Formula  Space group  Case  Theory  Remark  Volume [Å³/atom]  observed
chalcopyrite AgInSe2  I-42d  -  hybrid DFT (HSE06)  -  28.3  volume = 27.00 Å³/atom (diffraction)
fcc Ta  -  -  vdW-DF-cx  -  18.4  Ta (P-421m): volume = 18.41 Å³/atom (diffraction)
TaFe<sub>2</sub>B  Cmcm  -  DFT (r2SCAN)  -  11.1  -
TaPtSi  Pnma  -  DFT (PBEsol)  -  14.9  -
CeCu2Si2  I4/mmm  at 8 GPa  DFT (PBEsol)  -  14.9  CeCu2Si2 (I4/mmm) at ambient pressure: volume = 16.59 Å³/atom (198 K, diffraction)
Ca<sub>4</sub>PbBi<sub>2</sub>O<sub>2</sub>  Pmm2  -  LAK  -  26.0  -
C<sub>10</sub>H<sub>2</sub>I<sub>2</sub>O<sub>2</sub>S<sub>2</sub>  P2<sub>1</sub>/c  pressure: 6 GPa  r²SCAN+D3(BJ)  -  12.8  C10H2I2O2S2 (P21/c) at ambient pressure: volume = 16.37 Å³/atom (93 K, diffraction)
Ag<sub>6</sub>GeSO<sub>8</sub>  I4<sub>1</sub>/amd  (001) in-plane biaxial strain of -1%  DFT (r2SCAN)  -  13.8  unstrained Ag6GeSO8 (I41/amd): volume = 14.42 Å³/atom (diffraction)
anti-Ruddlesden–Popper Ca<sub>4</sub>As<sub>2</sub>O  -  -  MACE-MPA-0 (machine-learned potential)  -  23.3  -
Ge<sub>3</sub>SnSe<sub>2</sub>Te<sub>2</sub>  P4mm  -  PET-OMat-S (machine-learned potential)  -  27.1  -
BaSrPbRuO<sub>6</sub>  F-43m  -  OFR2  not the ground state  14.5  -
HgSb<sub>2</sub>SeSCl<sub>2</sub>  Cm  -  PET-OMat-S (machine-learned potential)  doubtful: it relaxed to a cell whose proportions differ from the given one's by over 8%  31.6  -